DFT results

Crystal & Space group & System & Theory & Remark & Average volume per atom [Å3/atom] & lab value \\
\hline
MgHfNi4 & F-43m & - & optB86b-vdW & - & 13.0 & - \\
CoAg3Ti3Al & C222 & - & EAM (force field) & - & 16.7 & - \\
In3Al2N4Sb & R3m & at 3 GPa & LDA & - & 15.8 & - \\
Ti2TaMoRh2 & P4mm & - & HSE12s & - & 15.6 & - \\
C36H30N4 & P-1 & - & r²SCAN+D3(BJ) & doubtful: the cell isn't fully relaxed & 9.6 & volume = 10.29 Å³/atom (296 K, diffraction) \\
ordered In0.8Al0.1Ga0.1P0.6Sb0.4 & C2 & - & r²SCAN & - & 28.1 & - \\
ordered Ti2Ga0.5Al0.5N & P-6m2 & - & PBEsol & - & 12.8 & - \\
Hg2OS & I-42d & - & PET-MAD-S 1.6 (machine-learned potential) & - & 21.4 & - \\
antiperovskite Li3SeH & - & +1% biaxial strain in the (111) plane & PET-OMat-S+D3(BJ) (machine-learned potential) & - & 11.4 & - \\
Zr3Bi2Sb & Cmcm & -4.5% uniaxial strain along [010] & HSE06 & - & 23.8 & - \\
Ca2IrO4 & P4/mmm & - & r²SCAN & doubtful: a missing or small moment may come from starting with too little spin, or none & 13.6 & Ca2IrO4 (P-62m): volume = 11.70 Å³/atom (diffraction) \\
Mg2CuGaSe4 & I-4 & at 6 GPa & PBEsol & - & 21.8 & - \\
Mg2NiO4 & Imma & - & PBEsol & - & 10.1 & - \\
VRh & Pmma & - & HSEsol & - & 12.9 & VRh (P4/mmm): volume = 13.58 Å³/atom (diffraction) \\
Ti2NbMoCo4Al4 & Cm & - & r²SCAN & - & 13.5 & - \\
ordered Ag3OCl0.5Br0.5 & Cmmm & - & PBEsol & - & 17.4 & - \\
MoNi7 & P-6m2 & -1% biaxial strain in the (0001) plane & LDA & - & 10.5 & - \\
ordered NaGaGe0.5Sn0.5 & P-6m2 & - & r²SCAN & - & 21.0 & - \\
MoAl12 & Im-3 & - & r²SCAN & - & 16.4 & - \\
LaCoNb2O7Br & P4/mmm & -0.75% biaxial strain in the (001) plane & r²SCAN & - & 14.8 & - \\
Li2BeSiTe4 & P1 & - & PBEsol & - & 28.2 & - \\
GeSb2S2Te2 & Imm2 & - & r²SCAN & - & 28.7 & - \\
Ta3WCo8 & R3m & no spin & PBEsol & - & 12.1 & - \\
RhPtAl2 & Fm-3m & - & HSE06 & - & 13.7 & - \\
Sr2PdGa3 & Fmmm & - & PBEsol & - & 24.3 & - \\
Ca3BeN2O & P4/mmm & - & PBEsol & - & 14.0 & - \\
HfV6Mn2 & C2/m & - & PET-OMat-S (machine-learned potential) & - & 13.6 & - \\
TiPt2Al4 & R-3m & +1.5% biaxial strain in the (11-20) plane & SevenNet-l3i5 (machine-learned potential) & - & 16.1 & - \\
PtPd & Pmmn & - & SCAN+rVV10 & - & 14.6 & - \\
Fe3Co3Ni2 & Fmmm & - & SevenNet-l3i5 (machine-learned potential) & - & 11.2 & - \\
PbZnSeTe & P2/m & - & vdW-DF2 & - & 30.7 & - \\
Ta3WTi2C6 & P-3m1 & +1% uniaxial strain along [11-20] & r²SCAN & - & 10.7 & - \\